{"formula": "NaCuTe", "sg": "P4/nmm", "case": "temperature: 300", "xc": "self-consistent phonons (a learned potential corrected by r2SCAN, on DFT's structure as the potential relaxed it when warm)", "static frequency of the softest supercell mode at room temperature from SCPH with an r2SCAN-corrected MLIP [1/cm]": 17, "SCPH static frequency of the lowest cell-doubling phonon at room temperature with an r2SCAN-corrected MLIP [1/cm]": 17, "static frequency of the lowest Γ-point optical phonon at room temperature from SCPH with an r2SCAN-corrected potential [1/cm]": 30, "anharmonicity score σ^A with quantum zero-point fluctuations at room temperature from SCPH using an r2SCAN-corrected machine-learned potential": 0.47, "V(300 K) from SCPH with an ML potential corrected to r²SCAN [A^3/atom]": 23.15, "F_vib(300 K, SCPH, r2SCAN-corrected MLIP) [meV per atom]": -57.5, "lab value": "volume = 22.73 Å³/atom (diffraction)"}
{"formula": "SrZn₂N₂", "sg": "P-3m1", "case": "temperature: 300", "xc": "self-consistent phonons (a learned potential corrected by r2SCAN, on DFT's structure as the potential relaxed it when warm)", "static frequency of the softest supercell mode at room temperature from SCPH with an r2SCAN-corrected MLIP [1/cm]": 47, "SCPH static frequency of the lowest cell-doubling phonon at room temperature with an r2SCAN-corrected MLIP [1/cm]": 84, "static frequency of the lowest Γ-point optical phonon at room temperature from SCPH with an r2SCAN-corrected potential [1/cm]": 125, "static frequency of the softest zone-centre optic mode, when that mode is polar, from SCPH at room temperature using an r²SCAN-corrected interatomic potential [1/cm]": 125, "anharmonicity measure σ at room temperature from SCPH with an r2SCAN-corrected potential": 0.26, "V(300 K) from SCPH with an ML potential corrected to r²SCAN [A^3/atom]": 13.60}